First-principles data

compound & space group & case & method & remark & result & experimental value \\
\hline
scandium indium gallium nitride (ScInGaN3) & Imm2 & - & optB88-vdW & - & E_form -1.0 eV/atom & - \\
PbSn2C3 & P3m1 & - & PET-OMat-S (machine-learned potential) & - & lowest q = 0 optical phonon frequency ν_opt (minus sign if imaginary) 66.04 cm-1 & - \\
zirconium tungsten sulfide (ZrWS4) & Pc & - & GFN1-xTB (tight binding) & - & elastic-constant Debye temperature TD 286.0 K & - \\
tetragonal barium tungstate & - & - & r2SCAN meta-GGA & - & calculated minimum vertical band gap 5.166 eV & - \\
Ta3WC4 & R-3m & at 10 GPa & PBE+rVV10L & - & DOS within ~0.2 eV of EF 0.327 states/eV per atom & - \\
CdHgS2 & P-4m2 & - & HSE06 hybrid DFT & - & calculated minimum vertical band gap 1.161 eV & - \\
copper zinc aluminum selenide (CuZn2AlSe4) & I-42m & - & r2SCAN meta-GGA & - & directionally averaged hole effective mass (harmonic mean) 0.415 mₑ & - \\
PbSrHfSnO6 & Pmmm & - & HSE06@PBE & - & calculated energy band gap 4.6 eV & - \\
wurtzite CdSe & P63mc & - & r2SCAN+D4 & - & E − E_rocksalt -80.57 meV per atom & - \\
2H-gallium(II) sulfide & - & - & HSE06 hybrid DFT & - & calculated energy band gap 2.3 eV & band gap = 2.5 eV \\
sodium tin phosphide (NaSnP) & P6_3mc & - & RPBE & - & calculated minimum vertical band gap 0.837 eV & - \\
lutetium yttrium indium oxide (LuYIn2O6) & Imm2 & - & DFT (PBEsol) & - & lowest q = 0 optical phonon frequency ν_opt (minus sign if imaginary) -128.8 cm-1; ⟨ε∞⟩ 4.645; direction-averaged n(0) 2.155 & - \\
Si4Ge3 & C2/m & - & DFT (PBE) & - & average distance from the Si site to the atoms in its nearest-neighbour shell 3.003 Å & - \\
hcp yttrium & P6_3/mmc & P = 8 GPa & PET-MAD-S 1.6 (machine-learned potential) & - & atomic volume 28 Å^3/atom & Y (P63/mmc) at ambient pressure: volume = 33.18 Å³/atom (diffraction) \\
indium gallium aluminum phosphide (In2GaAlP4) & R3m & P = 3 GPa & DFT (PBEsol) & without LO-TO splitting & highest phonon wavenumber at q = 0 (without LO–TO splitting) 448 cm-1 & - \\
ordered PtSe0.25S1.75 & - & ultrathin sheet, isotropic in-plane strain of +0.5% & r2SCAN meta-GGA & doubtful & E_vac − E_VBM 6.6 eV & - \\
tantalum niobium nitride (Ta5NbN6) & Pmm2 & - & DFT-LDA & - & DOS within ~0.4 eV of EF 0.087 states/eV per atom & - \\
FeNiP2Br2 & Pm & P = 3 GPa & DFT (PBEsol) & - & distance from Ni to its farthest first-shell neighbor 2.442 Å; volume strain εV -3.618 % & - \\
zinc-blende GaP & F-43m & - & DFT-LDA & - & incompressibility 90 GPa & bulk modulus = 87.4 GPa (zincblende, EXAFS) \\
AuScAsCl & P3m1 & - & rev-vdW-DF2 & - & mass density 5.849 g/cm^3; ⟨dNN⟩ 2.578 Å; lattice parameter a 4.151 Å; c-axis lattice parameter 6.702 Å; ⟨dNN⟩ (Sc site, 4-fold coordination) 2.675 Å & - \\
intermetallic WNbAl6 & C2/m & - & DFT-LDA & doubtful: it includes the strain energy of another functional's geometry & E_form -0.3 eV/atom & - \\
Ba2LiOsO6 & Fm-3m & - & PW91 & - & DOS within ~0.2 eV of EF 0.518 states/eV per atom & - \\
H2Cd2SiO5 & Imm2 & on the lattice of H2Zn2SiO5 & DFT-LDA & - & calculated minimum vertical band gap 1.981 eV & - \\
quartz-type boron phosphate & P3_121 & - & MACE-MPA-0 (machine-learned potential) & - & atomic volume 10 Å^3/atom & volume = 9.48 Å³/atom (diffraction) \\
dhcp aluminum & - & P63/mmc before relaxation & DFT (PBEsol) & - & atomic volume 16 Å^3/atom & Al (Fm-3m): volume = 16.60 Å³/atom (diffraction) \\
Zr3Si3N8 & Pm & - & DFT (PBE) & - & electron effective mass 0.94 mₑ & - \\
anatase titania & - & - & SCAN & doubtful: it includes the strain energy of another functional's geometry & E_form -3.4 eV/atom & formation enthalpy = -218.1 kcal/mol (anatase, 298 K) \\
intermetallic Fe2CoNi & Pmm2 & [001]–[010] shear strain: +1.2% & DFT (PBE) & - & DOS within ~0.4 eV of EF 1.007 states/eV per atom; spin polarisation in the vicinity of the Fermi level -38.75 %; largest atomic spin magnetic moment 2.550 Bohr magnetons & - \\
BiSbSe3 & - & sheet & r2SCAN meta-GGA & doubtful & electron affinity χ 5.0 eV & - \\
InNO4 & P3_221 & - & DFT (PBE) & - & lattice parameter a 4.435 Å; c-axis lattice parameter 11.03 Å; mass density 5.112 g/cm^3; ⟨dNN⟩ 1.521 Å; minimum first-shell coordination distance d_min of N 1.376 Å; distance from N to its farthest first-shell neighbor 1.397 Å & - \\
titanium aluminide (TiAl) & P-6m2 & (11-20) in-plane biaxial strain of +1.6% & r2SCAN meta-GGA & - & atomic volume 17 Å^3/atom & - \\
tin lead silicide (SnPbSi6) & P-42m & - & DFT-LDA & - & lowest q = 0 optical phonon frequency ν_opt (minus sign if imaginary) 55.15 cm-1 & - \\